Calculations on S_Te in lithium copper titanium telluride (LiCu3TiTe4) (P-43m, #215) (1 in every 16 substituted) with hybrid DFT (HSE06) yield a calculated widest gap near the Fermi level of 1.695 eV and a calculated gap between filled and empty levels of 1.695 eV. In experiments on undoped LiCu3TiTe4 (P-43m), the band gap is 1.34 eV (powder, diffuse reflectance).

Calculations on manganese aluminum silicide (Mn2AlSi) (I4/mmm, #139) with DFT (r2SCAN) yield a volume of 12 Å³/atom.

Calculations on Sb_Te (site 4 of 4) in HfZr3Se4Te4 (Cm, #8) (x_Sb = 12.5%) with r²SCAN+D3(BJ) yield a density of states within about 0.4 eV of the Fermi level of 0.224 states/eV per atom.

Calculations on As substituting for Sn in La9AlSn2 (P4/mmm) (1 in 4) with AM05 yield a density of states within about 0.4 eV of the Fermi level of 1.208 states/eV per atom.

With hybrid DFT (HSE06), we obtain for strontium palladium selenide (SrPdSe2) (Cmcm, #63) a calculated band gap of 1.2 eV.

With r²SCAN+SOC, we obtain for Y_Ir^{×} in Y-Ir-In compound Y2IrIn (P4/mmm, #123) (32-site supercell) a density of states within about 0.4 eV of the Fermi level of 0.582 states/eV per atom.

Calculations on a neutral O vacancy (next to 2 Mg and 2 Zn) in MgZn2O3 (I-4m2) (30-atom cell) with DFT (PBEsol) yield a calculated widest gap near the Fermi level of 1.888 eV and a calculated gap between filled and empty levels of 1.888 eV. Experiment gives MgZn2O3 (alloy, P63mc) a band gap of 3.99 eV (film, optical transmission).

Calculations on Nb7C3N4 (P-6m2) with DFT (PBEsol) yield a density of states within about 0.4 eV of the Fermi level of 0.452 states/eV per atom, a shear modulus (Hill average) of 185.8 GPa, a Young's modulus (Hill average) of 465.5 GPa, an elastic constant C11 of 551.4 GPa, an elastic constant C12 of 207.9 GPa and an elastic constant C13 of 128.8 GPa.

With DFT (r2SCAN), we obtain for hafnium manganese oxide (Hf2MnO3) (P-62c, #190) (remark: doubtful) a spin polarisation near the Fermi level of 55.17 %.

With DFT (PBEsol), we obtain for SrVAlS4 (P4/nbm) an elastic constant C44 of 9.78 GPa, a largest spin moment on one atom of 1.678 μB, a Poisson's ratio (Hill average) of 0.310, a longitudinal speed of sound in a polycrystal of 4.409 km/s, a transverse speed of sound in a polycrystal of 2.313 km/s and an elastic Debye temperature of 271.0 K.

With OFR2, we obtain for Si substituting for As (site 6 of 6) in GaAlBAs3 (Pm) (1 in 24) (remark: doubtful: it includes the strain energy of another functional's geometry) a substitution energy of 0.9 eV.

Calculations on CaAu2GeS2Se2 (C2, #5) with HSE06+D3(BJ) yield a calculated widest gap near the Fermi level of 1.446 eV and a calculated gap between filled and empty levels of 1.446 eV.

With optPBE-vdW, we obtain for a (110) slab of Ti-Ta compound Ti8Ta (I4/mmm, #139) (t_film = 18.4 Å) (remark: doubtful: it includes the strain energy of another functional's geometry) a surface energy of 1.7 J/m2.

With DFT-LDA, we obtain for the (001) surface of AgAsS (Pnma) (11.8 Å film) a work function of 4.9 eV.

Calculations on a (110) slab of Ag-Cu compound Ag4Cu (P4/mmm, #123) (t_film = 6.1 Å) with r²SCAN+D3(BJ) yield a work function of 4.4 eV.

Calculations on a (11-20) slab of beryllium zinc sulfide (BeZnS2) (Cm, #8) (t_film = 7.2 Å) with DFT (PBEsol) yield an ionization energy of 6.3 eV.

Calculations on V_Ga^{×} (site 2 of 2) in InGa2B2Sb5 (Cm, #8) (30-atom cell, chemical potentials of the pure elements) with DFT (PBEsol) yield a defect formation energy of 0.9 eV.

Calculations on S_Cl (next to 1 Mg and 2 Mn) in a sheet of magnesium manganese chloride (Mg2MnCl6) (1 in every 18 substituted) with vdW-DF-cx (remark: doubtful) yield a calculated gap between filled and empty levels of 0.019 eV.

With vdW-DF3-opt1, we obtain for the (100) surface of Sc2Cu2Zn3 (C2/m) (12.5 Å film) (remark: doubtful: it includes the strain energy of another functional's geometry) a surface energy of 1.6 J/m2.

With hybrid DFT (HSE06), we obtain for V_N^{×} (next to 6 Hf) in Hf6TiC5N2 (Cm, #8) (42-site supercell) a density of states within about 0.4 eV of the Fermi level of 0.157 states/eV per atom.

Calculations on V_Si^{×} (next to 4 Mo, 6 Si and 2 W) in tungsten titanium molybdenum silicide (W2TiMoSi4) (Pmm2, #25) (32-site supercell) with HISS yield a density of states within about 0.4 eV of the Fermi level of 0.350 states/eV per atom.

Calculations on the (100) surface of Cu3In (I4/mmm) (5.7 Å film) with DFT (r2SCAN) (remark: doubtful) yield a density of states within about 0.2 eV of the Fermi level of 0.324 states/eV per atom.

With PET-OMat-S (machine-learned potential), we obtain for SrIn2Bi (Pmmn) (remark: without LO-TO splitting) a top optical phonon of 129 cm-1.

With SCAN+rVV10, we obtain for a (0001) slab of Pt-Cu compound Pt2Cu (P6_3/mmc, #194) (t_film = 19.7 Å) (remark: doubtful) a density of states within about 0.2 eV of the Fermi level of 0.956 states/eV per atom.